Simulation summary

When Nb2WCN2 [Pm] is calculated with TM, the V/N is 11 Å³ per atom.

We ran MACE-MPA-0+D3(BJ) (machine-learned potential) on Bi2Te2S [#12] and found that its V/N is 31 Å³ per atom. Experimentally, Bi2Te2S (R-3m) has a volume of 32.29 Å³/atom (diffraction).

We ran CHGNet 0.3.0+D3(BJ) (machine-learned potential) on Sc3VO4Br4 [Fmm2] (at 1.5 GPa) and found that its V/N is 19 Å³ per atom.

We ran GGA-PBEsol on Pb2Ru [#140] (at 3 gigapascals) and found that its V/N is 21 Å³ per atom.

When Ti2Nb2TaN5 [#156] is calculated with optB88-vdW, the V/N is 11 Å³ per atom.

We ran optB88-vdW on Co2LaGe2 [#139] and found that its V/N is 18 Å³ per atom.

When delta-YH2 is calculated with HISS+SOC, the V/N is 12 Å³ per atom. When it is measured, the volume is 11.71 Å³/atom (diffraction).

We ran HSE on RhPt2Zn [C2/m] and found that its V/N is 14 Å³ per atom.

We ran DFT-LDA on Mn2B [I4/mcm] (at 8 GPa) and found that its V/N is 8 Å³ per atom. Measurements on Mn2B (I4/mcm) at ambient pressure find a volume of 9.29 Å³/atom (diffraction).

When Sr2BiSbO6 [R-3] is calculated with vdW-DF, the V/N is 16 Å³ per atom.

We ran GGA-PBEsol on BeAg2PbTe3Se [P1] and found that its V/N is 29 Å³ per atom.

We ran GGA-PBEsol on TiZnSi [Cmcm] and found that its V/N is 15 Å³ per atom.

We ran DFT-LDA on BP [#166] and found that its V/N is 11 Å³ per atom. In experiments on BP (F-43m), the volume is 11.68 Å³/atom (diffraction).

We ran HSE on Ga2Se2Te [#109] ([001] axis strained uniaxially by -0.5%) and found that its V/N is 29 Å³ per atom. When unstrained Ga2Se2Te (I41md) is measured, the volume is 28.26 Å³/atom (diffraction).

When SnPdSe3 [#12] is calculated with optB88-vdW, the V/N is 28 Å³ per atom.

We ran r2SCAN+D3(BJ)-ATM on Zn3Hg2MgO6 [#156] and found that its V/N is 13 Å³ per atom.

When GaBNP [P3m1] (-3.6% biaxial strain in the (0001) plane) is calculated with BLYP, the V/N is 12 Å³ per atom.

We ran r2SCAN+rVV10 on Zr2La2O5Te2 [#139] (at 9 gigapascals) and found that its V/N is 19 Å³ per atom.

We ran PET-OMat-S (machine-learned potential) on Ga2BP3 [#156] ((0001) in-plane biaxial strain of -2.25%) and found that its V/N is 17 Å³ per atom.

When SrNaAs [#216] is calculated with PET-OMat-S+D3(BJ) (machine-learned potential), the V/N is 30 Å³ per atom. As measured, SrNaAs (P-62m) has a volume of 27.04 Å³/atom (diffraction).

When K3ClBr2 [#164] (at 1.5 gigapascals) is calculated with r²SCAN, the V/N is 32 Å³ per atom.

When MgK2Te2 [#72] is calculated with PET-OMAD-S+D3(BJ) (machine-learned potential), the V/N is 34 Å³ per atom.

We ran rSCAN on GaMoHf [#107] and found that its V/N is 17 Å³ per atom.

We ran DFT-LDA on Mg3BaTe4 [#194] and found that its V/N is 28 Å³ per atom.

When HfNi4Au [F-43m] is calculated with r2SCAN+rVV10, the V/N is 13 Å³ per atom.

When CuIrGa2 [Fm-3m] is calculated with DFT-LDA, the V/N is 13 Å³ per atom.

When VSnTa2S8 [#25] is calculated with r2SCAN+D3(BJ), the V/N is 20 Å³ per atom.

We ran r²SCAN on CuV7 [#229] and found that its V/N is 13 Å³ per atom.

When ordered Cd2Sn0.5Ge0.5O4 [#12] is calculated with HSE, the V/N is 13 Å³ per atom.

When PbGeSnSSe2 [#38] is calculated with r²SCAN, the V/N is 26 Å³ per atom.

When Ta2PtAl3 [P3m1] is calculated with r²SCAN, the V/N is 16 Å³ per atom.

When ordered Sc0.5Ga0.25Al0.25N [#123] is calculated with GGA-PBEsol, the V/N is 10 Å³ per atom.